Calculated properties

AcAg4Cd2 (I4/mmm) was studied in DFT (r2SCAN), where its ρλ along the worst axis equals 15.4 ×10⁻¹⁶ Ω m². Within DFT (r2SCAN), Zr₃NiPdAuAl₃ (No. 174) is found to have a reflectance at a wavelength of 450 nm of 51 %, a reflectance at a wavelength of 550 nm of 53 %, a reflectance at a wavelength of 633 nm of 54 % and a reflectance at a wavelength of 650 nm of 55 %. Within r²SCAN+rVV10, ordered K₀.₅Na₀.₅TlCl₄ (No. 82) is found to have a magnitude of CQ(Na) of 0.419 MHz and a Na NQR frequency ν_NQR (highest line) of 0.210 MHz. OsSb2 (Pnnm) was studied in DFT (r2SCAN), where its volume per atom equals 21.7 Å³/atom. As measured, it has a volume of 21.26 Å³/atom (diffraction).